DFT results

TiCoCuAl (P4mm, #99) / PW91 / density of states within about 0.2 eV of the Fermi level 0.680 states/eV per atom / mean Fermi velocity 2.965 10⁵ m/s / Drude plasma energy (mean over directions) 4.191 eV / Drude plasma energy (in the basal plane) 4.432 eV / Drude plasma energy (along c) 3.660 eV / resistivity times mean free path, ρλ (mean over directions) 11.09 10⁻¹⁶ Ω m²
IrAg (P-6m2, #187), same cell size and shape as IrCu / BLYP / density of states within about 0.2 eV of the Fermi level 1.154 states/eV per atom / mean Fermi velocity 3.296 10⁵ m/s / Drude plasma energy (mean over directions) 6.906 eV / Drude plasma energy (in the basal plane) 7.442 eV / Drude plasma energy (along c) 5.683 eV / resistivity times mean free path, ρλ (mean over directions) 5.828 10⁻¹⁶ Ω m²
rocksalt lanthanum antimonide / DFT-r2SCAN / density of states within about 0.2 eV of the Fermi level 0.071 states/eV per atom / shear modulus (Hill average) 32.76 GPa / Young's modulus (Hill average) 82.08 GPa / elastic constant C11 132.2 GPa / elastic constant C12 16.94 GPa / elastic constant C44 22.01 GPa
hexagonal close-packed zinc, P = 5 GPa / DFT-r2SCAN / density of states within about 0.2 eV of the Fermi level 0.164 states/eV per atom / mean Fermi velocity 15.48 10⁵ m/s / Drude plasma energy (mean over directions) 9.400 eV / Drude plasma energy (in the basal plane) 8.542 eV / Drude plasma energy (along c) 10.91 eV / resistivity times mean free path, ρλ (mean over directions) 9.226 10⁻¹⁶ Ω m² [observed: Zn (P63/mmc) at ambient pressure: plasma energy = 10 eV]
NiCu2In (F-43m, #216) / DFT (LDA) / density of states within about 0.2 eV of the Fermi level 0.412 states/eV per atom / mean Fermi velocity 8.349 10⁵ m/s
CaF2-type PtGa2, same cell size and shape as AuGa2 / DFT-PBEsol / density of states within about 0.2 eV of the Fermi level 0.456 states/eV per atom / mean Fermi velocity 9.032 10⁵ m/s / Drude plasma energy (mean over directions) 7.632 eV / resistivity times mean free path, ρλ (mean over directions) 8.404 10⁻¹⁶ Ω m²
face-centered cubic gold / DFT-PBE / density of states within about 0.2 eV of the Fermi level 0.282 states/eV per atom / mean Fermi velocity 13.47 10⁵ m/s / Drude plasma energy (mean over directions) 8.974 eV / resistivity times mean free path, ρλ (mean over directions) 8.356 10⁻¹⁶ Ω m² / shear modulus (Hill average) 23.73 GPa / Young's modulus (Hill average) 67.42 GPa [observed: plasma energy = 9.1 eV (Drude model parameter), shear modulus = 28 GPa (fcc, polycrystal), Young's modulus = 80 GPa]
TaMoN2 (P-6m2, #187) / DFT-r2SCAN / density of states within about 0.2 eV of the Fermi level 0.359 states/eV per atom
ordered Ta0.5Nb0.5 (P4/nmm, #129), same cell size and shape as TaMo / WC / density of states within about 0.2 eV of the Fermi level 1.244 states/eV per atom / mean Fermi velocity 5.481 10⁵ m/s
molybdenum (Im-3m, #229), ε = +3% along [111], all other strain components zero / DFT-r2SCAN / density of states within about 0.2 eV of the Fermi level 0.573 states/eV per atom / mean Fermi velocity 8.232 10⁵ m/s / Drude plasma energy (mean over directions) 8.341 eV / Drude plasma energy (in the basal plane) 8.320 eV / Drude plasma energy (along c) 8.383 eV / resistivity times mean free path, ρλ (mean over directions) 6.537 10⁻¹⁶ Ω m² [observed: Mo (Im-3m): product of resistivity and mean free path = 7.7 10⁻¹⁶ Ω m² (film, 295 K, by Fuchs' model, Fuchs-Sondheimer fit of resistivity against thickness); unstrained Mo (Im-3m): plasma energy = 7.46 eV (Drude fit by eye to infrared optical constants), plasma energy = 7.46 eV (by Drude fit to optical constants), plasma energy = 5.78 eV (from infrared Drude fit, optical)]
AlB2-type tantalum diboride, P = 4 GPa / DFT-r2SCAN / density of states within about 0.2 eV of the Fermi level 0.312 states/eV per atom / mean Fermi velocity 9.221 10⁵ m/s / Drude plasma energy (mean over directions) 9.456 eV / Drude plasma energy (in the basal plane) 9.313 eV / Drude plasma energy (along c) 9.736 eV / resistivity times mean free path, ρλ (mean over directions) 5.648 10⁻¹⁶ Ω m²
Ti2CGe MAX phase, +1% (0001) biaxial strain / DFT-PBEsol / density of states within about 0.2 eV of the Fermi level 0.398 states/eV per atom / energy relative to the unstrained cell 2.626 meV/atom / mean in-plane stress, positive in tension 3.139 GPa
CaPb3 (Pm-3m, #221) / DFT-PBEsol (remark: doubtful) / density of states within about 0.2 eV of the Fermi level 0.368 states/eV per atom / mean Fermi velocity 5.384 10⁵ m/s
LaIr2 (Fd-3m, #227) / DFT-PBEsol / density of states within about 0.2 eV of the Fermi level 0.577 states/eV per atom / shear modulus (Hill average) 73.16 GPa / Young's modulus (Hill average) 195.2 GPa / elastic constant C11 271.5 GPa / elastic constant C12 158.8 GPa / elastic constant C44 87.18 GPa
TiS2 (I41/amd) / DFT (LDA) (remark: doubtful) / density of states within about 0.2 eV of the Fermi level 0.194 states/eV per atom
rocksalt titanium carbide, -1% uniaxial deformation along [111] / PW91 / density of states within about 0.2 eV of the Fermi level 0.146 states/eV per atom